First-principles data

* InGa5P5Sb (P3m1), +2.4% biaxial strain in the (0001) plane, other dimensions held: SevenNet-0 (machine-learned potential) lowest optical phonon frequency at Γ (imaginary shown as negative) 29.34 cm-1
* Ti3Co (P63/mmc), in the unit cell of Ti3Ga: DFT-r2SCAN DOS within ~0.2 eV of E_F 1.631 states/eV per atom
* Ba4SSe3 (R-3m): r2SCAN+D4 static dielectric constant 12
* chromium tetrafluoride (P21/c): r2SCAN+rVV10 atomic volume 11 A^3/atom; vs experiment: CrF4 (C2/c): volume 12.42 Å³/atom (diffraction)